First-principles data

Compound; Space group; System; Theory; Remark; Result; experiment
ScAuGa; P6₃mc, no. 186; -; revPBE; -; D(E) averaged from about 0.2 eV below to about 0.2 eV above E_F 0.596 states/eV per atom; -
CdZrO3; R-3; -; PET-OMAD-S (machine-learned potential); -; "arithmetic mean of the Voigt and Reuss shear moduli 44.45 GPa; polycrystalline Young's modulus (Hill) 121.0 GPa; elastic constant C11 257.9 GPa; elastic constant C12 160.4 GPa; elastic constant C13 89.37 GPa; elastic constant C33 172.2 GPa"; -
beta-cristobalite SiO2; I-42d; -; revPBE; doubtful: it includes the strain energy of another functional's geometry; total energy with respect to the rutile-type structure -245.9 meV atom⁻¹; -
L12 TiAl₃; Pm3̄m, no. 221; -; PET-OMAD-S (machine-learned potential); -; compression modulus 98 GPa; TiAl3 (tI8, I4/mmm): bulk modulus = 105.6 GPa (polycrystal, average of single-crystal constants)
CdBeSeTe; P3m1; -; LDA; -; formation energy -0.33 eV atom⁻¹; -
zinc-blende AlAs; F-43m; +1% biaxial strain in the (111) plane; PBEsol; -; calculated lowest direct band-gap energy E_dir 1.693 eV; unstrained AlAs (zincblende, F-43m): smallest direct gap = 2.95 eV (300 K)
B1 SrTe; -; -; PBEsol; without LO-TO splitting; top zone-centre optical mode 120 cm^-1; -
FeSi-type OsSi; -; -; r2SCAN+rVV10; -; atomic volume 13.4 Å3/atom; volume = 13.22 Å³/atom (diffraction)
HfZrCN; P3m1, no. 156; -; r²SCAN; -; "lowest zone-center optical phonon frequency (negative if imaginary) 159.0 cm^-1; phonon resistivity ρ_ph perpendicular to c at T = 300 K 38.38 micro-ohm cm; c-axis ρ_e-ph at 300 K 19.96 micro-ohm cm; electron-phonon interaction constant lambda 0.553; electron mean free path (EMFP) at 300 K 5.488 nm"; -
bcc Sn; Im-3m; -; PBEsol; -; atomic volume 26.0 Å3/atom; Sn (I41/amd): volume = 27.06 Å³/atom (298 K, diffraction)
V₂TlS₂; I4/mmm, no. 139; -; PBEsol; -; formation energy -0.69 eV atom⁻¹; -
FeSi-type PdAl; -; -; PBE; -; D(E) averaged from about 0.2 eV below to about 0.2 eV above E_F 0.264 states/eV per atom; -
NbW₃; Pm3̄m, no. 221; -; r²SCAN; doubtful: it includes the strain energy of another functional's geometry; formation energy 0.55 eV atom⁻¹; -
CdS; P63mc; on the lattice of CdSe; PBEsol; -; electron effective mass m* 0.10 m_e; unstrained CdS (hexagonal, P63mc): electron mass = 0.21 m_e
ScAl₂N₃; I4̄m2, no. 119; -; PBEsol; doubtful; m_h* (harmonic average over directions) 1.757 m_e; -
Mo₃Ag; P4/mmm, no. 123; -; LDA; -; atomic volume 15.4 Å3/atom; -
AgNi; P3̄m1, no. 164; fixed RuNi cell; LDA; doubtful; net magnetization 0.23 μ_B/atom; -
C54 TiSi2; Fddd; at 4 GPa; PBEsol; -; atomic volume 13.4 Å3/atom; TiSi2 (Fddd) at ambient pressure: volume = 14.14 Å³/atom (diffraction)
CrPb₂; P6₂22, no. 180; -; r²SCAN; -; net magnetization 1.42 μ_B/atom; -
SnSi₂; P3m1, no. 156; -; PBEsol; -; "arithmetic mean of the Voigt and Reuss shear moduli 40.65 GPa; polycrystalline Young's modulus (Hill) 101.8 GPa; elastic constant C11 123.8 GPa; elastic constant C12 42.15 GPa; elastic constant C13 34.94 GPa; elastic constant C33 144.1 GPa"; -
Ca2AsCl; R-3m; -; LDA; -; electron effective mass m* 0.41 m_e; -
Ga₂AlAs₃; I4̄m2, no. 119; -; PBEsol; -; atomic volume 22.8 Å3/atom; -
Ni₂TlS₂; I4/mmm, no. 139; -; PBEsol; -; formation energy -0.38 eV atom⁻¹; -
B2 RuAl; -; under biaxial strain of -1.5% in the (111) plane; PBEsol; -; "phonon resistivity ρ_ph perpendicular to c at T = 300 K 6.311 micro-ohm cm; c-axis ρ_e-ph at 300 K 6.572 micro-ohm cm; electron-phonon interaction constant lambda 0.363; electron mean free path (EMFP) at 300 K 9.149 nm"; unstrained RuAl (Pm-3m): resistivity = 14.3 μΩ cm (polycrystal, 300 K, van der Pauw)